Computed values

Q: What does r2SCAN+rVV10 give for HgSbAs (01-13) in No. 156?
A: The surface formation energy is 0.4 J/m2.

Q: What does G0W0 from r2SCAN give for Ruddlesden-Popper Ba₂ZrO₄?
A: The calculated Eg,dir − Eg (G0W0, no excitonic effects) is 0.18 eV.

Q: What does r2SCAN+rVV10 give for InBr in No. 63?
A: The average volume per atom is 31 Å³ per atom.
Measurements on InBr (Cmcm) find a volume of 32.67 Å³/atom (diffraction).

Q: What does DFT-r2SCAN give for ZrInAl in No. 141?
A: The rigidity modulus is 68 GPa and the modulus of elasticity is 165 GPa.

Q: What does DFT-r2SCAN give for the (20-21) surface of CoIn8 in P-62m?
A: The surface formation energy is 0.5 J/m2.

Q: What does DFT-r2SCAN give for the (10-11) surface of 6H-BaRuO3 in P63/mmc?
A: The surface formation energy is 1.0 J/m2.

Q: What does r2SCAN, against HSE06's band edges give for interstitial H in MgO in Fm-3m?
A: The depth of the donor charge transition level from the CBM is 1.71 eV, the min(ET − EV, EC − ET) for the deepest defect level is 1.71 eV, the acceptor ionisation energy (EA − EV) is 4.84 eV and the E_f(H_i⁺) at the VBM referenced to H₂(g) is -0.61 eV.

Q: What does DFT-r2SCAN give for a dilute Bi impurity in MnCo₄Ge₆ in No. 121?
A: The solution energy of Bi relative to its pure element is 0.96 eV, the enthalpy of dissolution per Bi atom at saturation is 0.96 eV and the change in crystal volume on incorporating a single bismuth impurity is 10.6 Å^3.

Q: What does DFT-r2SCAN give for Au2SnF8 in P-1?
A: The density is 6.72 g/cc, the energy above the lowest-energy combination of other phases is 15 meV per atom and the E_coh per atom is 3.30 eV/atom.

Task: estimate the DFT-r2SCAN result for rhombohedral LaOF (0001).
Answer: valence band maximum below the vacuum level 6.0 eV

Q: What does DFT-r2SCAN give for Ti₁₅WS₃₂ in No. 166 (remark: the magnetic order is undecided)?
A: The largest atomic magnetic moment is 0.43 μ_B, the spontaneous magnetization is 0.01 T, the spin polarization ratio at the Fermi energy (absolute value) is 31 % and the FM stabilisation energy against the most favourable competing order is 3 meV per magnetic atom.

Q: What does r2SCAN+U give for Tl₃MnO₄ in No. 173?
A: The rigidity modulus is 8 GPa and the modulus of elasticity is 19 GPa.

Task: estimate the DFT-r2SCAN result for LuFe₄Ge₂ (130) in No. 58.
Answer: WF 4.2 eV

Task: estimate the a search for hops corrected in HSE06 (with a learned potential, which alone relaxed some or all structures) result for ZnGeO₃ ilmenite.
Answer: copper interstitial migration energy along the most favorable pathway (HSE06) 0.854 eV

Task: estimate the r2SCAN+rVV10 result for WGeAs in No. 12.
Answer: heat of formation 0.0 eV/atom

Task: estimate the band alignment in G0W0 (on r2SCAN's bands) result for Zn₃BeTe₄ (110) in No. 215.
Answer: G0W0 ionization potential 6.30 eV and one-shot GW electron affinity at the most stable facet 3.14 eV